Q: What does vdW-DF-cx give for SrPt2SnSi [P4/nmm, no. 129] (remark: doubtful: it includes the strain energy of another functional's geometry)?
A: The formation energy per atom is -0.89 eV per atom.

Task: estimate the HSE06 hybrid DFT result for BaPtGaSnGe [Amm2, no. 38] (2 + 2 superlattice).
Answer: formation energy per atom -0.73 eV per atom

Task: estimate the optB88-vdW result for Ca2ZnCdP2 [Cm] (1 + 1 superlattice) (remark: doubtful: it includes the strain energy of another functional's geometry).
Answer: formation energy per atom -0.81 eV per atom

Task: estimate the DFT (PBEsol) result for Zr2CuAsP [P3m1, no. 156] (4 + 4 superlattice).
Answer: formation energy per atom -1.00 eV per atom

Task: estimate the SOGGA result for Cr4Fe2AlGa [Pmmn] (2 + 2 superlattice) (remark: doubtful: it includes the strain energy of another functional's geometry).
Answer: formation energy per atom -0.11 eV per atom

Q: What does GAM give for Ni2Pd3Au [Cmmm] (remark: doubtful: it includes the strain energy of another functional's geometry)?
A: The formation energy per atom is 0.10 eV per atom.

Q: What does PET-OMat-S (machine-learned potential) give for PdAuNiSn2 [P3m1, no. 156]?
A: The formation energy per atom is -0.25 eV per atom.

Q: What does DFT-LDA give for CdI2-type SiS2?
A: The formation energy per atom is -0.74 eV per atom.
In the lab, SiS2 (Ibam) shows a formation enthalpy of -250 kJ/mol (298 K, thermochemical tables).

Task: estimate the r2SCAN meta-GGA result for PtInSi [P4/nmm, no. 129].
Answer: formation energy per atom -0.53 eV per atom

Task: estimate the r2SCAN meta-GGA result for Nb3Co [Pm-3n, no. 223].
Answer: formation energy per atom -0.01 eV per atom

Q: What does rSCAN give for Li2Au2SeS [Amm2, no. 38] (1 + 1 superlattice) (remark: doubtful: it includes the strain energy of another functional's geometry)?
A: The formation energy per atom is -0.72 eV per atom.

Task: estimate the r2SCAN meta-GGA result for Nb6TlIn [P-4m2, no. 115] (2 + 2 superlattice).
Answer: formation energy per atom 0.04 eV per atom

Q: What does SG4 give for HfZrZnN [C2/m, no. 12] (2 + 2 superlattice) (remark: doubtful: it includes the strain energy of another functional's geometry)?
A: The formation energy per atom is -1.11 eV per atom.

Q: What does PET-MAD-S 1.6 (machine-learned potential) give for SrCuGaN [P4/nmm, no. 129]?
A: The formation energy per atom is -0.54 eV per atom.

Q: What does DFT (PBEsol) give for YCoFeGe2 [I-4m2]?
A: The formation energy per atom is -0.62 eV per atom.

Q: What does DFT (PBEsol) give for FeCoPd3 [R3m]?
A: The formation energy per atom is 0.03 eV per atom.

Q: What does RPA@r2SCAN give for WB2 [R-3m, no. 166]?
A: The formation energy per atom is -0.32 eV per atom.

Q: What does r2SCAN meta-GGA give for CrFeIrPt [Pmm2] (2 + 2 superlattice) (remark: not the ground state)?
A: The formation energy per atom is -0.15 eV per atom.

Q: What does r2SCAN meta-GGA give for InBiV2O8 [I-4, no. 82] (1 + 1 superlattice)?
A: The formation energy per atom is -2.19 eV per atom.

Q: What does r2SCAN meta-GGA give for YPtGe2 [Cmcm, no. 63]?
A: The formation energy per atom is -0.89 eV per atom.

Task: estimate the DFT (PBEsol) result for CrGeO2 [R-3m, no. 166].
Answer: formation energy per atom -1.50 eV per atom

Q: What does DFT-LDA give for MoPtSi [Pnma, no. 62] (remark: doubtful: it includes the strain energy of another functional's geometry)?
A: The formation energy per atom is -0.53 eV per atom.

Q: What does MACE-MPA-0 (machine-learned potential) give for RuInSn [P4/mbm] (1 + 1 superlattice)?
A: The formation energy per atom is -0.10 eV per atom.

Q: What does MS-B86bl give for PtIn2 [Fm-3m]?
A: The formation energy per atom is -0.51 eV per atom.

Q: What does DFT (PBEsol) give for Ca4AgAuN2 [Amm2, no. 38] (1 + 1 superlattice)?
A: The formation energy per atom is -0.76 eV per atom.

Task: estimate the r2SCAN meta-GGA result for LaBr2I [P21/m, no. 11].
Answer: formation energy per atom -2.28 eV per atom

Q: What does r2SCAN+D3(BJ)-ATM give for ScAlTe2 [P-3m1, no. 164] (4 + 4 superlattice)?
A: The formation energy per atom is -0.77 eV per atom.

Q: What does r2SCAN meta-GGA give for Cd2ZnHgS4 [Pc, no. 7] (2 + 2 superlattice)?
A: The formation energy per atom is -0.68 eV per atom.

Task: estimate the DFT (PBEsol) result for Cr2C [I4/mcm, no. 140].
Answer: formation energy per atom -0.05 eV per atom

Task: estimate the RPA@r2SCAN result for TaCoNiSi3 [R3m, no. 160].
Answer: formation energy per atom -0.33 eV per atom

Task: estimate the rSCAN result for Mo2W2Ir2PtAg [Pmm2] (1 + 1 superlattice) (remark: doubtful: it includes the strain energy of another functional's geometry).
Answer: formation energy per atom -0.07 eV per atom

Task: estimate the r2SCAN meta-GGA result for LaPdGa2Si [Imm2, no. 44].
Answer: formation energy per atom -0.79 eV per atom